Simulation summary

Ni₃Co₅ (Cmmm, #65), uniaxial [100] strain of +2.25%, laterally clamped by DFT-r2SCAN → average nearest-neighbour interatomic distance 2.464 Å, shortest center-to-vertex distance in the Ni coordination polyhedron 2.455 Å, maximum distance from Ni to its first-shell neighbors 2.516 Å
Al₃Ga₂Sc₃P₈ (Cmm2, #35) by PET-OMAD-S (machine-learned potential) → E_f -0.6 eV per atom
IrRbCsCl₄Br₂ (I4̄m2, #119), ε_biax = +3.6% in the (001) plane, all other strains zero by DFT-PBEsol → net magnetization 0.1 μB/atom
WTa₃As₄ (Cm, #8) by DFT-r2SCAN → cell volume per atom 17 A^3/atom
NbP2 (C2/m), -3% biaxial strain in the (010) plane by DFT-r2SCAN → energy relative to the unstrained structure 37.70 meV atom⁻¹, average in-plane normal stress (+ tensile, − compressive) -12.62 GPa
epsilon-InSe (P-6m2), +1.2% uniaxial strain along [11-20] by r2SCAN+D3(BJ) → cell volume per atom 30 A^3/atom
Pt₅Mn (Amm2, #38) by DFT-r2SCAN → cell volume per atom 15 A^3/atom
ZrTeSe (P1) by DFT-HSE06 → calculated band gap 0.0 eV
Al₅AgNi₂Co₂ (P2/m, #10), at the lattice parameters of Co₂Ni₂CuAl₅ by DFT-r2SCAN → average nearest-neighbour interatomic distance 2.436 Å, mean distance between the silver site and the 14 closest atoms 2.716 Å
IrRuVSi₃ (Pmm2, #25) by r2SCAN+rVV10 → cell volume per atom 15 A^3/atom
MnGeBr₄ (C2/m, #12), at the lattice parameters of MnGeCl₄ by r2SCANh → net magnetization 0.8 μB/atom
W₃TaS₇Te (P3m1, #156) by revTPSS → density of electronic states g(E) within roughly 0.4 eV on either side of the Fermi level 0.209 states/eV per atom
Ga₃Fe₁₃ (Amm2, #38) by PBEsol+SOC → net magnetization 1.9 μB/atom
CoRuTa (P6₃/mmc, #194) by RPA@r2SCAN → E_f -0.2 eV per atom
RhCr (Amm2, #38) by DFT-r2SCAN → cell volume per atom 13 A^3/atom
Na₂Se (Pn3̄m, #224), at the lattice parameters of Ag₂Se by LDA+SOC → effective mass of electrons 0.23 m0
RbCuMgS2 (Cmme) by TM → E_f -1.0 eV per atom
BiPbTe₃ (P2₁/m, #11), at the lattice parameters of GeBiTe₃ by DFT-HSE06 → density of electronic states g(E) within roughly 0.2 eV on either side of the Fermi level 0.372 states/eV per atom
S (P2₁/c, #14), at 6 gigapascals by r2SCAN+D3(BJ) → cell volume per atom 20 A^3/atom; vs measured: S (Fddd) at ambient pressure: volume = 25.52 Å³/atom (diffraction)
C₆H₁₁AuCl₂S₃ (P2₁2₁2₁, #19), uniaxial [001] strain of +2%, laterally clamped by r2SCAN+D3(BJ)-ATM → effective mass of electrons 2.60 m0
rosiaite-type PbSb₂O₆, ε_biax = -4.5% in the (0001) plane, all other strains zero by DFT-PBEsol → effective mass of electrons 0.38 m0
ordered Zr₀.₅Ti₁.₅Pt₂InSb (C2, #5) by r2SCAN0 → calculated band gap 2.0 eV
ilmenite-type MgSiO₃, -4.5% uniaxial strain parallel to [11̄00] by HSE06+BSE → refractive index at 589 nm including excitonic effects 1.784; vs measured: unstrained MgSiO3 (phase not stated): refractive index = 1.65 (at 589 nm)
Ba₄SO₃ (P4̄3m, #215) by revTPSS → calculated band gap 2.5 eV
hexagonal CrSi₂, +0.75% (0001) biaxial strain by DFT-PBEsol → calculated minimum direct band gap 0.488 eV; vs measured: unstrained CrSi2 (P6222): smallest direct gap = 0.67 eV (optical absorption)
ZnPt₂Ge₂ (P3̄m1, #164) by DFT-HSE06 → E_f -0.4 eV per atom
LaTeO (Cmce, #64), +0.5% (001) biaxial strain by SevenNet-l3i5 (machine-learned potential) → cell volume per atom 24 A^3/atom
Fe₆SiN₂ (P3̄1m, #162), at 15 gigapascals by SOGGA → density of electronic states g(E) within roughly 0.2 eV on either side of the Fermi level 0.966 states/eV per atom, spin polarization around the Fermi energy -35.65 %, maximum site-projected spin moment 1.266 μB
PtGe (P6₃/mmc, #194) by DFT-r2SCAN → cell volume per atom 17 A^3/atom; vs measured: PtGe (Pnma): volume = 16.08 Å³/atom (diffraction)
AcLi₂NaP₂ (P3̄m1, #164), -1.6% uniaxial strain parallel to [0001] by DFT-HSE06 → cell parameter a 4.403 Å, c-axis length 7.109 Å, crystallographic density D_x 4.533 g/cm³, average nearest-neighbour interatomic distance 2.737 Å, shortest center-to-vertex distance in the P coordination polyhedron 2.637 Å, maximum distance from P to its first-shell neighbors 3.144 Å
In2Ga2Te3S (Cmcm) by DFT-r2SCAN → E_f -0.4 eV per atom
Pb₄MgSSe₄ (I4/m, #87) by DFT-HSE06 → calculated minimum direct band gap 1.518 eV